Calculated properties

DFT (r2SCAN) run on 1:2 ordered perovskite barium magnesium niobium oxide (remark: without LO-TO splitting) finished: highest zone-center phonon = 786 cm⁻¹; vs experiment: highest zone-centre phonon = 789 cm⁻¹ (Raman spectroscopy)
r2SCAN+D3(BJ) run on wurtzite cuprous iodide [#186] finished: elastic constant C33 = 92.68 GPa, elastic constant C44 = 12.50 GPa, Poisson's ratio (Hill average) = 0.353, longitudinal speed of sound in a polycrystal = 3.391 km/s, transverse speed of sound in a polycrystal = 1.614 km/s, elastic Debye temperature = 180.9 K; vs experiment: CuI (F-43m): Debye temperature = 165 K (from elastic constants, from the elastic constants measured by Hanson et al.); CuI (zincblende, F-43m): longitudinal speed of sound = 2.797 km/s (single crystal, 300 K, Hill average of single-crystal constants, ultrasonic pulse)